Simulation summary

DFT-PBEsol run on lanthanum aluminum gallium oxide LaAlGa₂O₆ [R3] finished: atomic volume = 10.8 Å³ per atom
DFT-PBE run on Ge₂Si₄Ta₃ [C2], +1% [100] uniaxial strain finished: first-shell Ta bond distance (max.) = 3.300 angstrom, average transverse strain = -0.168 %
DFT (LDA) run on ClHg₂I [I4mm] (remark: doubtful: it includes the strain energy of another functional's geometry) finished: E_f = -0.56 eV atom⁻¹
DFT-PBE run on manganese molybdenum boride MnMoB₂ [I4̄m2], with the lattice vectors of WMoB₂ finished: magnetization M = 0.49 μB per atom
HSE06@PBE run on GeHf₅N₈ [F4̄3m] finished: calculated electronic band gap = 1.87 eV
DFT-PBEsol run on As₂Se₄Sn [I4̄m2] finished: E_f = -0.10 eV atom⁻¹
DFT (LDA) run on Ga2Se2Te [R-3m] finished: atomic volume = 22.4 Å³ per atom [experimental value: Ga2Se2Te (I41md): volume 28.26 Å³/atom (diffraction)]
DFT (LDA) run on vanadium silver oxide V₂AgO₄ [I4₁/amd], spin polarisation off (remark: doubtful) finished: D(E) averaged from about 0.4 eV below to about 0.4 eV above E_F = 0.914 states/eV per atom
SevenNet-l3i5 (machine-learned potential) run on intermetallic Pt₂Rh [P3̄m1] finished: lowest ω_opt(Γ) (< 0 if imaginary) = 52.17 cm⁻¹
DFT (LDA) run on GaInPSb [P3m1], +2.4% (0001) biaxial strain finished: lowest ω_opt(Γ) (< 0 if imaginary) = 43.55 cm⁻¹
DFT-PBE run on niobium indium carbide MAX phase finished: lattice constant a = 3.190 angstrom, cell length c = 14.49 angstrom, ρ = 8.133 g cm⁻³, average nearest-neighbor distance = 2.406 angstrom [experimental value: a = 3.17 Å (MAX phase), density 8.3 g/cm³ (theoretical density from lattice parameters)]
DFT-PBE run on scandium tantalate [Cmmm] (remark: doubtful: it includes the strain energy of another functional's geometry) finished: E_f = -3.13 eV atom⁻¹
PET-MAD-S 1.6 (machine-learned potential) run on tin bismuth telluride SnBi₂Te₄ [I4̄m2] finished: atomic volume = 35.3 Å³ per atom
DFT-PBEsol run on MnFe2Pd4Ni5 [Pmm2], +2.4% biaxial strain in the (100) plane, other dimensions held finished: magnetization M = 1.18 μB per atom
DFT-PBE run on GeSiTi₂ [Immm] finished: D(E) averaged from about 0.2 eV below to about 0.2 eV above E_F = 0.647 states/eV per atom, mean Fermi speed = 3.295 10⁵ m/s
Stillinger-Weber (force field) run on CdHgSeTe [P3m1] finished: atomic volume = 30.7 Å³ per atom
PET-OMAD-S (machine-learned potential) run on tin hafnium selenide SnHfSe₄ [Cmmm] finished: E_f = -0.65 eV atom⁻¹
DFT (LDA) run on SnGe3 [P3m1], -0.5% uniaxial strain along [0001] finished: D(E) averaged from about 0.2 eV below to about 0.2 eV above E_F = 0.178 states/eV per atom, energy relative to the unstrained structure = 0.263 meV/atom, uniaxial stress (tension positive) = -0.592 GPa
DFT (r2SCAN) run on tantalum niobium phosphide TaNb₃P₄ [Pmm2], +1.2% (010) biaxial strain (remark: doubtful: the k-mesh, or the interpolation on it, may be too coarse) finished: D(E) averaged from about 0.2 eV below to about 0.2 eV above E_F = 0.117 states/eV per atom
MACE-MPA-0 (machine-learned potential) run on aluminum indium gallium arsenide Al₂InGa₃As₆ [P31m], +1.6% (0001) biaxial strain finished: lowest ω_opt(Γ) (< 0 if imaginary) = 57.85 cm⁻¹
DFT-PBEsol run on rock-salt YAs [Fm-3m], at 4.5 GPa finished: D(E) averaged from about 0.2 eV below to about 0.2 eV above E_F = 0.119 states/eV per atom
optB88-vdW run on Cl₈I₃Sb [P1̄], uniaxial [100] strain of +1%, laterally clamped (remark: doubtful) finished: harmonic mean of the directional hole effective masses = 3.201 mₑ
SCAN run on titanium tantalum silicide TiTaSi₂ [Pmmm] finished: atomic volume = 15.0 Å³ per atom
DFT-PBE run on lithium lanthanum vanadium oxide LiLaVO₄ [P4/nmm], (100)-layered antiferromagnetic order finished: magnetization M = 0.00 μB per atom
RPBE run on ruthenium platinum nickel silicide RuPt₂Ni₃Si₃ [Amm2] finished: D(E) averaged from about 0.2 eV below to about 0.2 eV above E_F = 0.459 states/eV per atom
PET-OMat-S+D3(BJ) (machine-learned potential) run on boron phosphide [R3̄m] finished: incompressibility = 162 GPa [experimental value: BP (cubic zinc-blende, F-43m): bulk modulus 179 GPa (single crystal, 300 K, single-crystal synchrotron XRD in diamond anvil cell)]
WC run on copper zirconium nitride CuZrN₂ [R3̄m] (remark: doubtful) finished: E_f = -0.79 eV atom⁻¹
PET-MAD-S 1.6+D3(BJ) (machine-learned potential) run on Sc2InAl2N5 [R-3m] finished: atomic volume = 10.2 Å³ per atom
DFT (r2SCAN) run on wurtzite GeSi [P6₃mc] finished: θ_D from elastic constants = 474.6 K
PET-MAD-S 1.6+D3(BJ) (machine-learned potential) run on yttrium scandium aluminum nitride YSc₂Al₂N₅ [R3m] finished: atomic volume = 10.6 Å³ per atom
DFT-PBE run on Ni3Ag3Sn2 [R3m], at 20 GPa finished: D(E) averaged from about 0.2 eV below to about 0.2 eV above E_F = 0.426 states/eV per atom
DFT (LDA) run on Ge₂O₆TaTi [P4/mmm] finished: D(E) averaged from about 0.2 eV below to about 0.2 eV above E_F = 0.320 states/eV per atom